Simulation summary

- Ba2NF (P-3m1): DFT (PBE) volume 22.8 Å³ per atom
- Pb1 Se1 Te5 Zn5 (P3m1, #156): DFT (PBE) volume 30.9 Å³ per atom
- Nb2AlC MAX phase (P63/mmc, #194), at 12 GPa: PET-MAD-S 1.6 (machine-learned potential) volume 13.7 Å³ per atom
- InCu3O2 (R-3m), -1.6% biaxial strain in the (0001) plane: PET-OMAD-S (machine-learned potential) volume 15.0 Å³ per atom
- Al1 As3 B2 (P-6m2, #187): PBE+D3(BJ) volume 17.6 Å³ per atom
- AlB2-type tantalum diboride: DFT (PBE) volume 9.2 Å³ per atom; vs experiment: volume = 8.81 Å³/atom (diffraction)
- ordered Sn0.375Ge0.625 (P3m1, #156): PET-OMat-S+D3(BJ) (machine-learned potential) volume 27.6 Å³ per atom
- α-elemental tin (Fd-3m, #227): DFT (r2SCAN) volume 35.4 Å³ per atom; vs experiment: volume = 34.19 Å³/atom (diffraction)
- ordered Ga0.5In0.5N (Pmn21, #31), Pm order with 50% unlike pairs: PET-MAD-S 1.6 (machine-learned potential) volume 13.3 Å³ per atom
- Co3 Fe2 Ni3 (P4mm, #99), +3% biaxial strain in the (110) plane: MACE-MPA-0 (machine-learned potential) volume 11.7 Å³ per atom
- Co5 Pd1 (Amm2, #38): MEAM (force field) volume 11.9 Å³ per atom
- Ge1 Hg1 Na2 O4 (Pmm2, #25): DFT (PBEsol) volume 11.9 Å³ per atom
- HfSnTe4 (P-3m1): DFT (LDA) volume 29.1 Å³ per atom
- O8 Ru3 Ti1 (P2/m, #10), -2% biaxial strain in the (001) plane: SevenNet-l3i5 (machine-learned potential) volume 10.6 Å³ per atom
- Al1 As2 In2 P1 (Imm2, #44): DFT (PBEsol) volume 25.2 Å³ per atom
- Hf1 O8 Sn3 (C222, #21): SevenNet-0+D3(BJ) (machine-learned potential) volume 14.0 Å³ per atom
- nickeline (nickel monoarsenide) (P63/mmc, #194), +2.25% uniaxial strain along [11-20]: PET-MAD-S 1.6 (machine-learned potential) volume 14.1 Å³ per atom; vs experiment: unstrained NiAs (P63/mmc): volume = 14.07 Å³/atom (diffraction)
- Ge6 Nb1 Ta2 (C222, #21), +2% biaxial strain in the (010) plane: PET-OMat-S (machine-learned potential) volume 16.9 Å³ per atom
- lithium chloride (P63mc, #186), at 2 GPa: DFT (LDA) volume 18.0 Å³ per atom; vs experiment: LiCl (Fm-3m) at ambient pressure: volume = 17.00 Å³/atom (diffraction)
- Te4 V1 (C2/c, #15): rev-vdW-DF2 volume 28.3 Å³ per atom
- O5 Pd1 Se2 (C2/c, #15), -2% biaxial strain in the (010) plane: rev-vdW-DF2 volume 14.1 Å³ per atom; vs experiment: unstrained O5 Pd1 Se2 (C2/c): volume = 14.49 Å³/atom (193 K, diffraction)
- Ga4AlP2As3 (R3m), +1% biaxial strain in the (0001) plane: GFN1-xTB (tight binding) volume 23.4 Å³ per atom
- Se1 Te2 Zn3 (P-3m1, #164): DFT (PBEsol) volume 21.2 Å³ per atom
- ordered MoS1.75Se0.25 (P3m1, #156), at 1 GPa: GFN1-xTB (tight binding) (remark: doubtful: it relaxed to a cell whose proportions differ from the given one's by over 8%) volume 17.9 Å³ per atom
- ordered TaMoS3.5Se0.5 (P3m1, #156), +1.5% biaxial strain in the (0001) plane: PBE+D3(BJ) volume 18.8 Å³ per atom
- AgAl5Cu (P-6m2): DFT (PBE) volume 16.0 Å³ per atom
- alpha-caesium lead triiodide (Pm-3m, #221): vdW-DF volume 54.4 Å³ per atom; vs experiment: CsPbI3 (Pnma): volume = 47.46 Å³/atom (295 K, diffraction)
- Nb1 Se4 Tl3 (I-43m, #217), -1% biaxial strain in the (110) plane: SevenNet-0 (machine-learned potential) volume 32.4 Å³ per atom
- fcc cobalt metal, spins alternating (001) planes: DFT (PBEsol) volume 9.9 Å³ per atom; vs experiment: Co (Fm-3m): volume = 11.13 Å³/atom (291 K, diffraction)
- InGaNAs (P3m1): MACE-MPA-0 (machine-learned potential) volume 19.8 Å³ per atom
- Mg4SeTe3 (P3m1), -0.5% biaxial strain in the (0001) plane: SevenNet-l3i5 (machine-learned potential) volume 32.3 Å³ per atom
- ordered Sn0.5Si0.5O2 (F-43m, #216): DFT (r2SCAN) volume 22.2 Å³ per atom